Calculated properties

PBEsol predicts that monoclinic InGaO3 (space group C2/m) (-1% uniaxial strain along [010]) has an a-axis lattice constant of 13.06 Å, a lattice parameter b of 3.201 Å, a c of 6.025 Å, a density ρ of 6.264 g/cc, a mean nearest-neighbour distance of 1.900 Å and a minimum first-shell distance around Ga of 1.829 Å.
PBEsol gives Cs4Au6S5 (space group P31m) (+1.5% biaxial strain in the (0001) plane) an a-axis lattice constant of 10.42 Å, a c of 5.224 Å, a density ρ of 6.335 g/cc, a mean nearest-neighbour distance of 2.638 Å, a minimum first-shell distance around Cs of 3.528 Å and a distance from Cs to its farthest first-shell neighbor of 4.508 Å. In experiments on unstrained Cs4Au6S5 (P31m), a = 10.243 Å (single crystal, single-crystal X-ray diffraction).
PBEsol predicts that ZrHfBa2O6 (space group P4/mmm) (+2.25% strain applied along the [001] axis) has an a-axis lattice constant of 4.154 Å, a c of 8.534 Å, a density ρ of 7.220 g/cc, a mean nearest-neighbour distance of 2.257 Å, a minimum first-shell distance around Hf of 2.077 Å and a strain averaged over the two transverse directions of -0.435 %.
PBE+U gives Pt6Eu2As3 (space group I41/amd) an a-axis lattice constant of 4.225 Å and a c of 48.63 Å.
PBE gives β-divanadium hydride (space group C2/m) an a-axis lattice constant of 4.436 Å, a lattice parameter b of 2.953 Å, a c of 4.454 Å, a density ρ of 5.903 g/cc, a mean nearest-neighbour distance of 1.793 Å and an angle β between the conventional lattice vectors a and c of 97.16 degrees. In experiments on it, a = 4.457, b = 3.002, c = 4.476 Å (powder, 300 K, on the paper's own axes).
PBEsol gives ordered Ge0.25Si0.75 (space group R3m) (+2.4% strain applied along the [0001] axis) an a-axis lattice constant of 3.866 Å, a c of 77.80 Å, a density ρ of 3.105 g/cc, a mean nearest-neighbour distance of 2.379 Å, a minimum first-shell distance around Si of 2.371 Å and a distance from Si to its farthest first-shell neighbor of 2.439 Å.
PBEsol gives ordered Mg0.5Zn0.5O (space group P3m1) (+1.5% strain applied along the [0001] axis) an a-axis lattice constant of 3.252 Å, a c of 5.207 Å, a density ρ of 4.237 g/cc, a mean nearest-neighbour distance of 1.975 Å, a minimum first-shell distance around Mg of 1.966 Å and a distance from Mg to its farthest first-shell neighbor of 1.994 Å.
PBEsol predicts that Al3PAs2 (space group P3m1) (+1.2% (0001) biaxial strain) has an a-axis lattice constant of 4.015 Å, a c of 9.654 Å, a density ρ of 3.226 g/cc, a mean nearest-neighbour distance of 2.425 Å, a minimum first-shell distance around As of 2.458 Å and a distance from As to its farthest first-shell neighbor of 2.460 Å.
PBEsol predicts that Co4NiSi10 (space group I4/mmm) (-3% biaxial strain in the (110) plane) has an a-axis lattice constant of 3.782 Å, a c of 25.83 Å, a density ρ of 5.183 g/cc, a mean nearest-neighbour distance of 2.279 Å, a minimum first-shell distance around Co of 2.266 Å and a distance from Co to its farthest first-shell neighbor of 2.304 Å.
PBEsol gives ordered In0.5Ga0.5N (space group P3m1) an a-axis lattice constant of 3.354 Å, a c of 5.500 Å, a density ρ of 6.587 g/cc and a mean nearest-neighbour distance of 1.993 Å.
PBE gives Zn2Mg2Si4P3N5 (space group P1) an a-axis lattice constant of 5.359 Å, a lattice parameter b of 5.997 Å, a c of 6.901 Å, a density ρ of 3.405 g/cc, a mean nearest-neighbour distance of 1.945 Å and a minimum first-shell distance around P of 2.220 Å.
r2SCAN gives CuK2Sb (space group Cmcm) (-2% (001) biaxial strain) an a-axis lattice constant of 10.34 Å, a lattice parameter b of 7.738 Å, a c of 6.364 Å, a density ρ of 3.438 g/cc, a mean nearest-neighbour distance of 2.973 Å and a minimum first-shell distance around Sb of 2.493 Å.
PBE+D3(BJ) predicts that Zn2AsBr (space group R3m) has an a-axis lattice constant of 4.125 Å, a c of 20.36 Å, a density ρ of 4.742 g/cc and a mean nearest-neighbour distance of 2.440 Å.
PBE predicts that KS4Cl (space group F-43m) (pressure: 4.5 GPa) has an a-axis lattice constant of 8.869 Å, a density ρ of 1.931 g/cc, a mean nearest-neighbour distance of 2.534 Å and an average S-site bond length (first coordination sphere) of 2.315 Å.
PBEsol gives IrPtCo2Cu2 (space group P3m1) (+1% uniaxial strain along [0001]) an a-axis lattice constant of 2.620 Å, a c of 25.26 Å, a density ρ of 13.98 g/cc, a mean nearest-neighbour distance of 2.535 Å, a minimum first-shell distance around Pt of 2.620 Å and a distance from Pt to its farthest first-shell neighbor of 2.694 Å.
r2SCAN gives Y5Si3 (space group P63/mcm) (-1% uniaxial strain along [0001]) an a-axis lattice constant of 8.467 Å, a c of 6.334 Å, a density ρ of 4.466 g/cc, a mean nearest-neighbour distance of 2.945 Å, a minimum first-shell distance around Y of 2.910 Å and a distance from Y to its farthest first-shell neighbor of 3.780 Å. When unstrained Y5Si3 (D8_8, P63/mcm) is measured, the density is 4.5 g/cm³. When unstrained Y5Si3 (P63/mcm) is measured, a = 8.403, c = 6.303 Å.
r2SCAN gives rock-salt barium monoxide (space group Fm-3m) an a-axis lattice constant of 5.584 Å, a density ρ of 5.851 g/cc, a mean nearest-neighbour distance of 2.792 Å, a minimum first-shell distance around Ba of 2.792 Å and a distance from Ba to its farthest first-shell neighbor of 2.792 Å. In experiments on it, a = 5.53 Å (rock salt) and the density is 5.992 g/cm³ (rock salt, 298 K, X-ray density).
rev-vdW-DF2 predicts that Ge4SSe3 (space group Pmm2) (at 4.5 GPa) has an a-axis lattice constant of 3.887 Å, a lattice parameter b of 3.899 Å, a c of 10.68 Å, a density ρ of 5.739 g/cc, a mean nearest-neighbour distance of 2.495 Å and a minimum first-shell distance around Ge of 2.380 Å.
PBEsol predicts that lithium iodide (space group P63mc) (-2.25% (0001) biaxial strain) has an a-axis lattice constant of 4.394 Å, a c of 7.429 Å, a density ρ of 3.578 g/cc, a mean nearest-neighbour distance of 2.719 Å, a minimum first-shell distance around I of 2.719 Å and a distance from I to its farthest first-shell neighbor of 2.736 Å. Measurements on LiI (P63mc) find a = 4.514, c = 7.311 Å (film, X-ray diffraction). Measurements on unstrained LiI (B1, Fm-3m) find a density of 4.06 g/cm³.
PBEsol predicts that CaAl2Si2-type Cd2BaAs2 has an a-axis lattice constant of 4.503 Å, a c of 7.608 Å, a density ρ of 6.363 g/cc and a mean nearest-neighbour distance of 2.838 Å. In experiments on it, a = 4.516 Å (powder, Guinier X-ray diffraction).
PBEsol gives ordered Ge0.5Si0.5O2 (space group P63) (-1.5% strain applied along the [0001] axis) an a-axis lattice constant of 5.105 Å, a c of 8.773 Å, a density ρ of 2.763 g/cc, a mean nearest-neighbour distance of 1.633 Å, a minimum first-shell distance around Ge of 1.715 Å and a distance from Ge to its farthest first-shell neighbor of 1.738 Å.
LDA predicts that HfSiO4 (space group I-4m2) has an a-axis lattice constant of 3.682 Å, a c of 9.739 Å, a density ρ of 6.805 g/cc and a mean nearest-neighbour distance of 1.818 Å. Experimentally, HfSiO4 (hafnon, zircon type, I41/amd) has a density of 7 g/cm³.
PBE+U predicts that Eu4LiSb2 (space group I-42d) has an a-axis lattice constant of 9.894 Å and a c of 10.14 Å.
PBE gives B6P (space group R-3m) (at 6 GPa) an a-axis lattice constant of 5.938 Å, a c of 11.71 Å, a density ρ of 2.669 g/cc, a mean nearest-neighbour distance of 1.750 Å, a minimum first-shell distance around B of 1.718 Å and a distance from B to its farthest first-shell neighbor of 1.897 Å. As measured, B6P (rhombohedral, R-3m) at ambient pressure has a = 5.99, c = 11.84 Å. As measured, B6P (boron carbide type, R-3m) at ambient pressure has a density of 2.599 g/cm³ (300 K, pycnometric).
PBEsol gives fluorite-type CuAl2 an a-axis lattice constant of 5.729 Å, a density ρ of 4.150 g/cc, a mean nearest-neighbour distance of 2.481 Å, a minimum first-shell distance around Al of 2.481 Å and a distance from Al to its farthest first-shell neighbor of 2.481 Å. Measurements on CuAl2 (θ, I4/mcm) find a density of 4.36 g/cm³.
PBEsol predicts that Ge6Si5C (space group P3m1) (pressure: 5 GPa) has an a-axis lattice constant of 3.729 Å, a c of 18.69 Å, a density ρ of 4.340 g/cc, a mean nearest-neighbour distance of 2.260 Å, a minimum first-shell distance around Si of 2.199 Å and a distance from Si to its farthest first-shell neighbor of 2.369 Å.
PBE gives In9Ni4Sm11 (space group Cmmm) an a-axis lattice constant of 14.72 Å, a lattice parameter b of 22.05 Å and a c of 3.716 Å. As measured, it has a = 14.6 Å (polycrystal, powder X-ray diffraction, on the paper's own axes).
PBEsol gives Au2MnBa (space group P4/mmm) (-1% (110) biaxial strain) an a-axis lattice constant of 3.428 Å, a c of 7.412 Å, a density ρ of 11.18 g/cc, a mean nearest-neighbour distance of 2.915 Å, a minimum first-shell distance around Au of 2.775 Å and a distance from Au to its farthest first-shell neighbor of 2.814 Å.
PBE+D3(BJ) predicts that MoVS2Se2 (space group P-6m2) (+1.6% (0001) biaxial strain) has an a-axis lattice constant of 3.258 Å, a c of 12.18 Å, a density ρ of 5.471 g/cc, a mean nearest-neighbour distance of 2.449 Å, a minimum first-shell distance around Se of 2.473 Å and a distance from Se to its farthest first-shell neighbor of 2.473 Å.
PBEsol predicts that GaInY2Se6 (space group P-6m2) (pressure: 4 GPa) has an a-axis lattice constant of 4.333 Å, a c of 15.63 Å, a density ρ of 5.461 g/cc, a mean nearest-neighbour distance of 2.596 Å, a minimum first-shell distance around Ga of 2.483 Å and a distance from Ga to its farthest first-shell neighbor of 2.502 Å.
PBEsol gives CoFe7 (space group P2/m) (-3% strain applied along the [010] axis) an a-axis lattice constant of 2.437 Å, a lattice parameter b of 3.831 Å, a c of 9.275 Å, a density ρ of 8.651 g/cc, a mean nearest-neighbour distance of 2.383 Å and a minimum first-shell distance around Co of 2.383 Å.
PBEsol predicts that Cu4PtCo2 (space group R3m) (-2.4% (0001) biaxial strain) has an a-axis lattice constant of 2.516 Å, a c of 44.05 Å, a density ρ of 11.70 g/cc, a mean nearest-neighbour distance of 2.503 Å, a minimum first-shell distance around Co of 2.494 Å and a distance from Co to its farthest first-shell neighbor of 2.623 Å.